trigonal AuSbSn2Te5 (P3m1, no. 156); LDA; formation energy: -0.12 eV/atom
PtNi3Ge4 (Pmc21), +3% uniaxial strain along [100]; WC; volume: 14.2 Å³/atom
body-centered cubic tantalum; r²SCAN; bulk modulus: 202 GPa; vs measured: bulk modulus 196.3 GPa
ZB indium phosphide; SevenNet-0 (machine-learned potential); volume: 26.4 Å³/atom; vs measured: volume 25.41 Å³/atom (diffraction)
tetragonal O2Sc2Se (I4/mmm, no. 139); HSE06; calculated band gap: 1.91 eV
La2FeAlO6 (P4/mmm); SevenNet-l3i5 (machine-learned potential); elastic constant C44: 99.72 GPa
rhombohedral HNaO6Ta2 (R3, no. 146); PBE (remark: doubtful); hole mass (harmonic mean over directions): 2.815 m_e
InGaAl2N4 (Cm); PBEsol; lattice constant a: 11.90 Å; lattice constant b: 3.222 Å; lattice constant c: 5.601 Å; density: 5.149 g/cm³; mean distance to the nearest neighbour: 1.929 Å; β of the conventional cell: 117.8 °
AlB2N3 (Cmcm); LDA (remark: doubtful); hole mass (harmonic mean over directions): 1.069 m_e
orthorhombic Mo2N3Zr (Immm, no. 71); PET-OMat-S (machine-learned potential); lowest optical phonon at the zone centre (negative if imaginary): -195.8 cm⁻¹
orthorhombic ordered As2S2Te0.5Se0.5 (Imm2, no. 44), [100] axis strained by +3%, remaining dimensions unchanged; r2SCAN+D3(BJ); energy relative to the unstrained cell: 5.417 meV/atom; uniaxial stress, positive in tension: 2.010 GPa
NbMo2N3 (P63/mmc); PET-MAD-S 1.6 (machine-learned potential) (remark: without LO-TO splitting); highest zone-center phonon frequency: 541 cm-1